Nb3In (space group P4/mmm); r2SCAN; volume 18.8 Å3/atom [observed: Nb3In (Pm-3n): volume 18.64 Å³/atom (diffraction)]
Zn₂Ag₅Mg₅ (space group C2/m, #12); PBEsol; electronic density of states near the Fermi level (within about 0.4 eV) 0.288 states/eV per atom
(101̄0) Al₅Ag surface (space group P3̄m1, #164), 9.9 Å film; PET-OMAD-S (machine-learned potential); surface energy 1.04 J m⁻²
(100) TaCsSBr₄ surface (space group C2, #5), 11.3 Å film; PBEsol; ionization energy 6.58 eV
Ti₃Se₄ (space group P6₃/m, #176), substitutional Ge impurity at the Ti site (Ge(Ti)), 1 in 12; PBEsol; electronic density of states near the Fermi level (within about 0.4 eV) 0.609 states/eV per atom
ordered InTe₀.₅Se₀.₃₇₅S₀.₁₂₅ (space group Pm, #6), neutral vacant In site (Va(In)) (site 6 of 8), 32-atom cell, from the pure elements; HSE06+D3(BJ) (remark: doubtful: it includes the strain energy of another functional's geometry); E_form 3.50 eV
Co₄B₃ (space group C2/c, #15), neutral vacant Co site (Va(Co)) (site 1 of 2), 42-atom cell; r2SCAN; electronic density of states near the Fermi level (within about 0.4 eV) 0.604 states/eV per atom; degree of spin polarisation around EF -39.22 %; total spin moment per cell 21.08 μB; largest local spin magnetic moment μ_spin 1.251 μB
(112̄0) GaNb₂C surface (space group R3̄m, #166), 9.4 Å film; rev-vdW-DF2; work function Φ 3.82 eV
rock-salt TaC, substitutional Ge impurity at the C site (Ge(C)), 1 in 27; HSE06; electronic density of states near the Fermi level (within about 0.4 eV) 0.250 states/eV per atom
Sn₃GaIn₂Ag₂ (space group C222, #21); HSEsol (remark: doubtful: it relaxed to a cell whose proportions differ from the given one's by over 8%); computed energy band gap 0.00 eV
(111) RuMg₂H₆ surface (space group Fm3̄m, #225), 11.4 Å film; HSE12; ionization energy 6.42 eV
La₄GePTe₂ (space group P2/m, #10), neutral vacant La site (Va(La)) (next to 1 Ge, 2 P and 3 Te), 32-atom cell, from the pure elements; LDA (remark: doubtful: it includes the strain energy of another functional's geometry); E_form 4.29 eV